Calculated properties

compound	space group	case	theory	remark	result	measured
InAl3P3As	Pmm2	at 4.5 GPa	r2SCAN	-	computed energy gap 1.6 eV	-
tetragonal La2Mn4Al3GaC2	I4mm	-	PBEsol	-	E_form -0.3 eV per atom	-
β-BeO	-	+4.5% [100] uniaxial strain	r2SCAN+D3(BJ)	-	static k value 7	unstrained BeO (P63mc): static permittivity = 7.35 (293 K, dielectric measurement at 2 MHz)
rhombohedral ordered Cs0.5K0.5H	R3m	-	MS2	-	E_form -0.2 eV per atom	-
MgCdS2	P3m1	-3% uniaxial strain along [1-100]	CHGNet 0.3.0+D3(BJ) (machine-learned potential)	-	cell volume per atom 24 Å3/atom	-
W3Ge4	I4/mmm	-	SevenNet-0 (machine-learned potential)	-	C44 10.36 GPa; VRH Poisson's ratio 0.424; isotropic aggregate VP 3.928 km/s; S-wave velocity of the polycrystalline material 1.429 km/s; Debye temperature from elastic wave velocities 192.7 K	-
cubic CaY2O4	Fd-3m	-	r2SCAN	without LO-TO splitting	top zone-centre optical mode 560 cm⁻¹	-
orthorhombic Sr2IrNi2	Immm	-	PBEsol	-	electronic density of states near the Fermi level (within about 0.2 eV) 0.678 states/eV per atom; VRH shear modulus G 34.34 GPa; VRH Young's modulus 88.61 GPa; directionally averaged bare plasma frequency 3.421 eV; ρ0λ averaged over transport directions 18.70 10⁻¹⁶ Ω m²; VRH Poisson's ratio 0.290	-